Calculated properties

When S in P21/c (+2% biaxial strain in the (010) plane, other dimensions held) is calculated with HSE06+D3(BJ), the calculated energy band gap is 3.38 eV. Measurements on unstrained S (native sulfur, Fddd) find a band gap of 2.6 eV (approximate).

We ran DFT-PBEsol on K4Ag3AuZr2S8 in C2 (uniaxial strain ε = -0.8% along [001]) and found that its electron effective mass m* is 0.36 m₀.

When Cd2SeTe in P4/nmm is calculated with hybrid DFT (HSE06), the average DOS within approximately ±0.2 eV of the Fermi level is 0.129 states/eV per atom.

We ran rigid-ion Morse (force field) on CaSnO3 in R-3 and found that its V/N is 13.4 Å³ per atom. Measurements on it find a volume of 13.29 Å³/atom (diffraction).

We ran DFT (r2SCAN) on Ca2BiTaO6 in C2/m and found that its V/N is 14.0 Å³ per atom.

We ran r²SCANh on LaInS2 in R-3m (P = 1.5 GPa) and found that its calculated energy band gap is 2.11 eV.

We ran DFT (LDA) on chalcopyrite ZnGeAs2 in I-42d (at 0.5 GPa) and found that its single-crystal elastic constant C33 is 115.9 GPa, its single-crystal elastic constant C44 is 55.19 GPa, its isotropic Poisson ratio (VRH) is 0.271, its speed of sound (longitudinal, polycrystalline) is 4.980 km/s, its S-wave velocity of the polycrystalline material is 2.789 km/s and its elastic Debye temperature θD is 330.0 K. As measured, ZnGeAs2 (I-42d) at ambient pressure has a transverse speed of sound of 2.73 km/s and a Debye temperature of 263 K (from elastic constants).

When FeCo2Ni in I-4m2 is calculated with TM (remark: doubtful: it includes the strain energy of another functional's geometry), the heat of formation is -0.03 eV atom⁻¹.

When CaZnAsI in R-3m (sheared by +5.4% between the [1-100] and [0001] axes) is calculated with rev-vdW-DF2, the electron effective mass m* is 0.12 m₀.

When TeS2 in P212121 is calculated with r²SCAN+D3(BJ), the modulus of rigidity (Hill average) is 10.29 GPa, the Young's modulus (Voigt–Reuss–Hill average) is 25.01 GPa and the isotropic Poisson ratio (VRH) is 0.216.

We ran DFT (LDA) on Au5In2Sn2 in P-3m1 (P = 0.5 GPa) (remark: doubtful: it relaxed to a cell whose proportions differ from the given one's by over 8%) and found that its V/N is 20.3 Å³ per atom.

When Ga2AlPTe3 in Cm is calculated with MACE-MPA-0 (machine-learned potential), the lowest zone-center optical phonon frequency (negative if imaginary) is 37.17 cm^-1.